Simulation summary

| Formula | Space group | Case | experimental value | Theory | Result |
|---|---|---|---|---|---|
| LiZnAs (lithium zinc arsenide) | P4/nmm, tetragonal | - | - | r2SCAN+rVV10 | hole mass (harmonic mean over directions) 0.283 m_e |
| Cu3N (copper nitride) | Pm-3m, cubic | +1.6% biaxial strain in the (110) plane | unstrained Cu3N (Pm-3m): volume 13.87 Å³/atom (diffraction) | MS2 | volume 13.7 Å³ per atom |
| Y2ZrO5 (yttrium zirconium oxide) | Cmc21, orthorhombic | on the lattice of Bi2ZrO5 | - | PBEsol | theoretical band gap 3.32 eV |
| RbTaSCl4 | C2 | -1% biaxial strain in the (010) plane | - | PBEsol | lowest optical phonon at the zone centre (negative if imaginary) 34.36 cm⁻¹; mean electronic relative permittivity 3.797; long-wavelength refractive index (mean over directions) 1.948 |
| BAs | R-3m, rhombohedral | - | BAs (F-43m): smallest direct gap 4.12 eV (298 K, ellipsometry) | OFR2 | theoretical smallest direct gap 2.112 eV |
| Nb-Mo-Cu-Al compound NbMoCuAl3 | R3m, rhombohedral | - | - | PET-OMAD-S (machine-learned potential) | formation energy -0.30 eV per atom |
| Zr3Si3N8 | R-3m, rhombohedral | - | - | HSE06 | formation energy -1.03 eV per atom |
| K2PtAs2 | Cmcm | - | - | HSE06 | lowest optical phonon at the zone centre (negative if imaginary) 29.10 cm⁻¹ |
| MgGa2Se4 (magnesium gallium selenide) | Fd-3m, cubic | - | - | HSE06 | volume 22.9 Å³ per atom |
| MgZn4Se3Te2 | Cm | +1% biaxial strain in the (001) plane | - | PET-MAD-S 1.6 (machine-learned potential) | energy relative to the unstrained cell 1.145 meV/atom; mean in-plane stress, positive in tension 0.745 GPa |
| KHO | P21, monoclinic | - | - | r2SCAN | static dielectric constant 7.7 |
| Hf6Ag5Au | Cmm2 | - | - | r2SCAN | theoretical band gap 0.00 eV |
| Zn-Pt-In compound ZnPt2In | Pmm2, orthorhombic | +0.5% biaxial strain in the (010) plane | - | MACE-MPA-0 (machine-learned potential) | volume 16.6 Å³ per atom |
| CaZr2TeO8 | Cmmm, orthorhombic | +1.5% biaxial strain in the (001) plane | - | r2SCAN | energy relative to the unstrained cell 5.657 meV/atom; mean in-plane stress, positive in tension 4.631 GPa |
| Mg2C3 | Pnnm | - | - | r2SCAN+D3(BJ)-ATM | mean electronic relative permittivity 5.150; long-wavelength refractive index (mean over directions) 2.269 |
| omega-phase Ti | - | - | Ti (P63/mmc): volume 17.66 Å³/atom (diffraction) | HSE06 | volume 16.9 Å³ per atom |
| SiGe5N8 | Cc, monoclinic | - | - | PBEsol | highest zone-centre vibration of the computed cell 930.1 cm⁻¹; energy of mixing from Si3N4 and Ge3N4 in the P31c structure 0.110 meV/atom |
| TiWN2 (titanium tungsten nitride) | P-6m2, hexagonal | - | - | r2SCAN | formation energy -0.94 eV per atom |
| MgSc2SnO6 (magnesium scandium tin oxide) | R3, rhombohedral | at 12 GPa | - | HSE06 | theoretical smallest direct gap 6.041 eV |
| In2SbSe | P4/mmm, tetragonal | - | - | MS-B86bl | theoretical band gap 0.00 eV |
| Ni3In2Ge (nickel indium germanide) | P6/mmm, hexagonal | -1.6% biaxial strain in the (11-20) plane | - | PBEsol | lattice constant a 4.926 Å; lattice constant c 4.377 Å; density 8.502 g/cm³; mean distance to the nearest neighbour 2.514 Å; shortest distance from In to its first shell of neighbours 2.616 Å; longest distance from In to its first shell of neighbours 2.871 Å |
| CaAuP (calcium gold phosphide) | Amm2, orthorhombic | - | - | HISS | theoretical band gap 0.00 eV |
| Mg-Rh-Ag compound Mg4RhAg | P4/mmm, tetragonal | at 3 GPa | - | HSE06 | density of states within about 0.2 eV of the Fermi level 0.222 states/eV per atom |
| ZrIr2Zn | P4/mmm | +1.5% biaxial strain in the (110) plane | - | HSE06 | density of states within about 0.2 eV of the Fermi level 0.175 states/eV per atom; mean Fermi velocity 5.552 10⁵ m/s; energy relative to the unstrained cell 8.898 meV/atom; mean in-plane stress, positive in tension 5.919 GPa |